{"compound": "fcc elemental ruthenium", "method": "DFT-LDA", "incompressibility [GPa]": 357, "expt.": "Ru (P63/mmc): bulk modulus = 321 GPa"}
{"compound": "fluorite-type Ga2Pt", "system": "cell parameters taken from PtAl2", "method": "DFT (PBE)", "incompressibility [GPa]": 136}